{"compound": "zinc-blende ZnSe", "space_group": "F-43m", "system": "(110) surface, 8.0 Å film", "method": "PBE+D4", "ionization potential [eV]": 5.66, "measured": "ionisation energy = 6.82 eV ((110) face)"}
{"compound": "MgZn₃S₃Se(010) surface", "space_group": "Cm", "system": "5.8 Å film", "method": "PBEsol", "ionization potential [eV]": 6.11}